According to DFT-HSE06, AgGaSi2AsP3 in P1 (temperature: 300, grain: 50) has a HSE06 κ<sub>ph</sub>(300 K) along the crystallographic c axis from the Peierls–Boltzmann equation of 13.05 W/m-K and a fraction of bulk lattice thermal conductivity retained at a grain size of 50 nm at 300 K (HSE06) of 25 %.
According to DFT-r2SCAN, LiCu in P6/mmm has a magnetic moment per atom of 0.00 μ_B/atom.
As measured, Fe2O3 (R-3c) has a volume of 10.06 Å³/atom (diffraction). According to r2SCAN+U, bixbyite-type iron sesquioxide has a mean atomic volume of 10.4 Å³ per atom.
According to r2SCAN+rVV10, ordered In<sub>0.8</sub>Ga<sub>0.2</sub>N in P4<sub>2</sub>/mnm, tetragonal has an E<sub>form</sub> of -0.19 eV/atom.
According to r2SCAN+rVV10, CaGaSiAs<sub>3</sub> in Cc, monoclinic has a volumetric mass density of 4.03 g/cc, a formation energy with respect to competing phases of 134 meV per atom and an atomization energy per atom of 3.74 eV/atom.
According to Eliashberg theory (on r2SCAN's linear response, with PBEsol's spin-orbit correction), Ca<sub>2</sub>Pt<sub>3</sub>In in R-3m, rhombohedral (spin-orbit: if heavy) has an isotropic Eliashberg T<sub>c</sub> (r2SCAN, SOC-corrected where applicable) of 0.0 K, a T<sub>c</sub> (anisotropic Eliashberg, r2SCAN, any SOC correction included) of 0.0 K, a r2SCAN e-ph coupling parameter λ (incl. SOC correction, if any) of 0.36, a r2SCAN logarithmically averaged phonon energy ħω_log, with the spin-orbit coupling correction if any of 10.9 meV, a linear specific heat coefficient γ<sub>el</sub> (r2SCAN, incl. any SOC correction) of 9.02 mJ/(mol K²) and an electron–phonon coupling constant times mean square phonon energy (r2SCAN, including any spin–orbit correction) of 61 meV².
At the DFT-r2SCAN level, Zn<sub>3</sub>As<sub>2</sub>Se<sub>6</sub> in I-43m, cubic shows a shear elastic modulus of 15 GPa and an elastic modulus (E) of 39 GPa.
At the DFT-r2SCAN level, cubic Laves phase LaMg<sub>2</sub> shows an E<sub>form</sub> of -0.15 eV/atom.